r2SCAN run on Hg2Nb2O6Se (I-42d) finished: magnetic moment per atom = 0.00 μ_B/atom
r2SCAN run on CaGa2Se2S2 (Cccm) finished: formation energy per atom = -1.22 eV/atom
HSE06 run on niobium dioxyfluoride (P21) finished: calculated electronic band gap = 3.73 eV; vs experimental value: NbO2F (alloy, Pm-3m): band gap 3.2 eV
time-dependent r²SCAN run on C3H (P63/mcm) finished: TDDFT principal electron energy-loss peak position = 30.2 eV
r2SCAN run on thorium pyrophosphate (P212121) (remark: without LO-TO splitting) finished: highest Γ-point phonon frequency = 1227 cm⁻¹
r2SCAN run on SmThB4C4 (P4/m) finished: average volume per atom = 11.0 A^3/atom
r²SCAN+rVV10 run on Rb2C6H (P-3m1) finished: average volume per atom = 15.8 A^3/atom
vdW-DF-cx run on Tm2PtO2S2Cl2 (P-3m1) (remark: 4f levels left out) finished: calculated electronic band gap = 1.62 eV
r²SCAN+rVV10 run on BiMnMoTe4 (R3m) finished: crystal density = 7.09 g/cc, cohesive energy = 3.35 eV/atom
r²SCAN+rVV10 run on Sc3Cd3CN (P3m1) finished: formation energy per atom = -0.83 eV/atom
r²SCAN+rVV10 with independent particles and r²SCAN+rVV10's gap, where absorption reaches 1 per μm run on In2Se2S (Cc) finished: optical absorption edge taken at α = 1 μm⁻¹ = 1.50 eV
r2SCAN run on cesium tetrafluoroberyllate (Pnma) finished: average volume per atom = 19.1 A^3/atom
HSE06 run on LaAgSiS4 (I-4) finished: calculated Eg^dir = 1.54 eV; vs experimental value: LaAgSiS4 (P21/c): band gap 3.33 eV
r²SCAN+D4 run on Cu2UO2Cl4 (I4/m) finished: calculated EP at the smallest direct gap = 0.15 eV
r2SCAN run on gallium phosphate (P21/c) finished: crystal density = 3.49 g/cc, energy relative to competing phases = 36 meV per atom, cohesive energy = 5.21 eV/atom; vs experimental value: GaPO4 (α-quartz homeotype, P3121): density 3.57 g/cm³ (single crystal, 298 K)
r2SCAN run on Pt2Ge (I4/mmm) finished: integrated solar absorptance A_sol of an optically flat surface = 35 %, plasmonic figure of merit −ε′/ε″ at 800 nm = 0.42, optical reflectance for 800 nm light = 66 %, visible light transmittance of a film 10 nm thick = 30 %, difference in %R between polarizations (λ = 800 nm) = 33 points, intermediate principal plasma energy normalized to the largest = 0.66
r²SCAN, of the electrons alone, at long wavelengths run on Cs6CdTe4 (P63mc) finished: optical birefringence = 0.020, refractive index = 2.013
r²SCAN+rVV10 run on LaYSiI2 (C2/m) finished: current spin polarisation (positive for majority spin) = 0.0 %, rms group velocity of electrons at the Fermi energy = 2.66 10⁵ m/s, minimum plasma frequency over all directions = 0.65 eV, ρλ = 51.9 10⁻¹⁶ Ω m², best-axis ρλ product = 23.3 10⁻¹⁶ Ω m², ρλ figure of merit along the least favorable axis = 162.4 10⁻¹⁶ Ω m²
r2SCAN run on SrTaN2 (P21/m) finished: magnetic moment per atom = 0.00 μ_B/atom
r2SCAN run on orthorhombic MoRuP finished: crystal density = 9.36 g/cc, energy relative to competing phases = -40 meV per atom, cohesive energy = 5.67 eV/atom, total DOS at the Fermi energy = 0.41 per eV per atom
PBEsol run on Y2TiSb3 (R-3m) finished: resistivity of a square wire of width 8 nm at 300 K = 64.5 μΩ·cm
Pollmann-Büttner model on r²SCAN+rVV10, with the ions' screening run on RbNaTe (P-62m) finished: binding energy of the direct exciton including lattice screening = 0.0783 eV, phonon-screened direct exciton radius = 13.2 Å
r²SCAN, for the best-conducting or the mean polarisation run on LiInSn4 (P4/mmm) finished: first plasmon energy Ep (best-conducting or mean polarisation) = 12.93 eV
PBEsol with the coupling to phonons run on BaLa3Bi4 (Pm-3m) finished: Sommerfeld coefficient = 14.38 mJ/(mol K²)